At the DSH level, GeSe2O6 (P21/c) shows a calculated band gap of 7.64 eV. In the lab, it shows a band gap of 5.27 eV (powder, optical diffuse reflectance). At the DFT-PBEsol level, Ga8P5Sb3 (#6) shows a calculated band gap of 0.00 eV. According to DFT-PBEsol, Ca2PdPt3 (R-3m) has a calculated band gap of 0.00 eV. At the PBEsol0+SOC level, CdB2O4 (cadmium metaborate) (#66) (ε_[100] = -1.6%, uniaxial) shows a calculated band gap of 5.52 eV. At the PBEsol+DMFT level, TiGeAs (#129) shows a calculated band gap of 0.00 eV. According to DFT-PBEsol, A-lanthanum oxide (ε_[11-20] = +1.5%, uniaxial) has a calculated band gap of 3.72 eV. When unstrained La2O3 (P-3m1) is measured, the band gap is 6.0 eV (approximate). At the DFT-HSE06 level, CsSnGaF6 (#1) (ε_[001] = -1.2%, uniaxial) (remark: doubtful: this method may have relaxed the cell to another structure than the given one) shows a calculated band gap of 5.57 eV. At the CAM-B3LYP level, M'-yttrium tantalate ((100) biaxial strain, ε = +1%) shows a calculated band gap of 8.91 eV. Experimentally, unstrained YTaO4 (P2/c) has a band gap of 5.1 eV (powder, absorption edge and luminescence excitation). According to DFT-HSE06, B2NP (#31) has a calculated band gap of 1.08 eV. According to DFT-HSE06, Ge5C3 (P-4m2) has a calculated band gap of 0.00 eV. According to M05, K3OI (P4/mmm) has a calculated band gap of 3.23 eV. According to DFT-HSE06, YAgF4 (P4/mmm) (on the lattice of LaAgF4) has a calculated band gap of 4.72 eV. At the HSE12s level, Ga4BP4Sb (#160) (pressure: 6 GPa) shows a calculated band gap of 0.00 eV. According to DFT-HSE06, Pb4CdSTe4 (#160) (remark: doubtful: the k-points may have missed a band edge, or a crossing of bands) has a calculated band gap of 0.97 eV. At the HISS level, Hf4AuSiC2 (#187) (constrained to the Ta4AuSiC2 lattice) shows a calculated band gap of 0.00 eV. At the PBE0@PBE level, vacancy-ordered double perovskite rubidium hexabromostannate (#225) ((001) biaxial strain, ε = +2.25%) shows a calculated band gap of 3.05 eV. At the HSE12 level, In2BP3 (I-4m2) shows a calculated band gap of 1.31 eV. At the DSH level, Ga3BP4 (#115) ((001) biaxial strain, ε = +2.25%) shows a calculated band gap of 1.49 eV. According to HSE03, Nb2C (diniobium carbide) (#164) has a calculated band gap of 0.00 eV. Experimentally, NbC0.5 (alloy, orthorhombic) has a band gap of 0 eV (a metal, no gap). According to DFT-r2SCAN, AlGa4N4P (#8) has a calculated band gap of 0.32 eV. At the evGW0@r2SCAN level, CsRbGeBr4 (#107) ((110) biaxial strain, ε = -2%) shows a calculated band gap of 2.32 eV. According to DFT-HSE06, Ag10SiGe (#44) has a calculated band gap of 0.00 eV. According to DFT-HSE06, Ca4N2Se (#63) has a calculated band gap of 1.76 eV. At the WC level, CsO3Cl (#160) shows a calculated band gap of 4.73 eV.